1. La2Ni7 (R-3m): DFT (r2SCAN) (remark: the magnetic order is undecided) largest atomic moment 0.46 μB, magnetisation 0.12 T, size of the spin polarisation at Fermi level 42 %, lead of parallel spins over the best other order 1 meV per magnetic atom; vs experimental value: La2Ni7 (P63/mmc): saturation moment per atom 0.06778 μB (polycrystal, in a saturating field, 5 K, magnetisation to 9 T); La2Ni7 (hexagonal Ce2Ni7 type, P63/mmc): ordered moment 0.12 μB (single crystal, for Ni, magnetization)
2. ScInTe3 (R3m): DFT (r2SCAN) bulk modulus 23 GPa
3. low quartz (silicon(IV) oxide), interstitial Li atom: r2SCAN, against HSE06's band edges defect's donor level, below the conduction-band bottom 1.41 eV, defect's deepest level, from the nearer band edge 1.41 eV
4. RbNbOI4 (C2): DFT (r2SCAN) density 4.57 g/cm³, energy above competing phases 14 meV/atom, cohesive energy 3.50 eV/atom
5. Mn2Se3 (C2/m): DFT (r2SCAN) elongation of the equilibrium shape 1.1, flatness of the equilibrium shape 1.103, share of the equilibrium shape on its main form of face 40 %, mean surface energy of the equilibrium shape 0.38 J/m², formation energy of a 5 nm particle -0.706 eV per atom, sphericity of the equilibrium shape 0.88
6. KNaLaNbO5 (P4/nmm), (001) surface: DFT (r2SCAN) ionization energy 4.56 eV
7. B2S2O9 (C2): G0W0 from r2SCAN calculated band gap by G0W0 11.04 eV
8. Ag2HgSiS4 (I-42m): DFT (r2SCAN) density 5.31 g/cm³, energy above competing phases 11 meV/atom, cohesive energy 3.24 eV/atom
9. Y17BiIr6O36 (P1), (001) surface: DFT (r2SCAN) (remark: may be polar) surface energy 1.22 J/m²
10. β-gallium sesquioxide, N on the O site: r2SCAN, against HSE06's band edges defect's donor level, below the conduction-band bottom 2.80 eV, defect's acceptor level, above the valence-band top 3.02 eV, defect's deepest level, from the nearer band edge 1.38 eV, peak of the defect's emission 2.01 eV, defect's classical barrier to capture 1.00 eV
11. HoNbB4 (Pbam): DFT (r2SCAN) (remark: 4f moments left out) magnetic moment 0.00 μB per atom
12. LaPt2Ge2 (P2_1/c): DFT (r2SCAN) formation energy -1.05 eV per atom
13. Ca5InAl5 (P-6m2): DFT (r2SCAN) magnetic moment 0.00 μB per atom
14. filled skutterudite BaRu4Sb12(100) surface: DFT (r2SCAN) surface energy 0.87 J/m²
15. beta1-NiZn (P4/mmm): DFT (r2SCAN) magnetic moment 0.00 μB per atom
16. Cd4TeSe2S (I-42m): r2SCAN+rVV10 density 5.51 g/cm³, energy above competing phases 11 meV/atom, cohesive energy 2.72 eV/atom